{"formula": "As2O6Sr (10-11)", "sg": "P6_3/mcm, hexagonal", "case": "7.9 Å film", "xc": "PBEsol", "computed smallest direct gap [eV]": 3.031}
{"formula": "magnesium lead tin sulfide (MgPbSnS3)", "sg": "P3m1, trigonal", "case": "Ag_{Sn} (site 1 of 2), 1 in 8", "xc": "LDA", "substitution energy [eV]": 0.6}
{"formula": "lanthanum gallium selenide (La5GaSe4)", "sg": "I4/m, tetragonal", "xc": "N12", "computed band gap [eV]": 0.0}
{"formula": "RhPtCu2 intermetallic", "sg": "R3m, rhombohedral", "xc": "PET-OMAD-S (machine-learned potential)", "volume [Å³/atom]": 13}
{"formula": "GeO6Pd2", "case": "two-dimensional structure", "xc": "HISS", "ionization potential [eV]": 10.2}
{"formula": "Ti4Co7Ge6", "sg": "Im-3m", "case": "neutral Ge vacancy, 34-atom cell, from the pure elements", "xc": "HSE06", "remark": "doubtful: it includes the strain energy of another functional's geometry", "formation energy [eV]": 2.7}
{"formula": "indium tin sulfide (In2SnS)", "sg": "I-42d, tetragonal", "case": "(110) surface, 4.4 Å film", "xc": "MS0", "computed band gap [eV]": 1.2}
{"formula": "platinum germanide (PtGe2)", "sg": "Pnnm, orthorhombic", "case": "Mn_{Pt}, 1 in 8", "xc": "HSE06", "density of states within about 0.4 eV of the Fermi level [states/eV per atom]": 0.280, "spin polarisation near the Fermi level [%]": -4.57, "net spin moment of the cell [μB]": 3.299, "largest spin moment on one atom [μB]": 3.510}
{"formula": "Ba2ZnCdO2S2", "sg": "Cm", "xc": "r2SCAN", "remark": "doubtful: it includes the strain energy of another functional's geometry", "formation energy [eV/atom]": -2.0}
{"formula": "Ti3NbGe5Si3", "sg": "P2", "case": "neutral Ge vacancy (next to 5 Ge, 2 Nb and 3 Ti), 36-atom cell, from the pure elements", "xc": "PET-OMAD-S (machine-learned potential)", "formation energy [eV]": 1.6}
{"formula": "RbCoO6I", "sg": "P312", "case": "neutral H interstitial, 27-atom cell", "xc": "SOGGA", "density of states within about 0.4 eV of the Fermi level [states/eV per atom]": 0.396, "spin polarisation near the Fermi level [%]": -54.38, "net spin moment of the cell [μB]": 2, "largest spin moment on one atom [μB]": 0.601}
{"formula": "AsGaInN (110)", "sg": "Pmc2_1, orthorhombic", "case": "6.6 Å film", "xc": "HISS+SOC", "computed band gap [eV]": 1.9}
{"formula": "alpha-FeSi2", "case": "vanadium substituting for silicon, 1 in 16", "xc": "rev-vdW-DF2", "density of states within about 0.4 eV of the Fermi level [states/eV per atom]": 0.534}
{"formula": "ordered Cd0.625Hg0.375Se0.25Te0.75", "sg": "Pmm2, orthorhombic", "case": "Sb_{Te} (site 2 of 4), 1 in 12", "xc": "r2SCAN", "substitution energy [eV]": 1.5}
{"formula": "Zr4AgZn intermetallic", "sg": "P4/mmm, tetragonal", "xc": "BEEF-vdW", "density of states within about 0.2 eV of the Fermi level [states/eV per atom]": 0.862}
{"formula": "NbIr8", "sg": "I4/mmm", "case": "neutral Ir vacancy (next to 11 Ir and 1 Nb), 27-atom cell", "xc": "r2SCAN", "density of states within about 0.4 eV of the Fermi level [states/eV per atom]": 0.923}
{"formula": "ordered W0.5Mo0.5SSe", "sg": "Pmc2_1, orthorhombic", "case": "two-dimensional structure, 1 layer", "xc": "HSE06+D3(BJ)", "computed smallest direct gap [eV]": 2.078, "hole mass (harmonic mean over directions) [m_e]": 0.442, "expt.": "W0.5Mo0.5SSe (alloy, P63/mmc): optical gap 1.74 eV (nanostructure, UV-Vis absorbance)"}
{"formula": "SrMg2Ag4", "sg": "I4/mmm", "xc": "mTASK", "remark": "doubtful", "density of states within about 0.2 eV of the Fermi level [states/eV per atom]": 0.283}
{"formula": "ordered Ga0.75Al0.25P0.25Sb0.75", "sg": "Pmm2, orthorhombic", "case": "Zn_{Al}, 1 in 4", "xc": "r2SCAN", "computed widest gap near the Fermi level [eV]": 0.344, "computed gap between filled and empty levels [eV]": 0.000}
{"formula": "ordered In0.2Al0.8As0.6Sb0.4", "sg": "Cm, monoclinic", "case": "In_{As}[0] (site 2 of 3), 30-atom cell", "xc": "HSE06", "remark": "doubtful", "computed widest gap near the Fermi level [eV]": 0.793, "net spin moment of the cell [μB]": 0.500, "largest spin moment on one atom [μB]": 0.087}
{"formula": "BBiCaS4", "sg": "C2/m, monoclinic", "case": "two-dimensional structure, 1 layer", "xc": "LDA", "cleavage energy [J/m2]": 0.3}
{"formula": "InSbSe3", "case": "Sb_{In}[0] in a sheet, 35-atom cell, from the pure elements", "xc": "PET-MAD-S 1.6 (machine-learned potential)", "formation energy [eV]": 0.9}
{"formula": "ScCoPdZn intermetallic", "sg": "F-43m, cubic", "xc": "r2SCAN", "lattice constant a [Å]": 6.117}
{"formula": "ScCo4Zn intermetallic", "sg": "F-43m, cubic", "xc": "PBEsol", "density of states within about 0.4 eV of the Fermi level [states/eV per atom]": 1.158, "spin polarisation near the Fermi level [%]": -54.63, "largest spin moment on one atom [μB]": 1.199}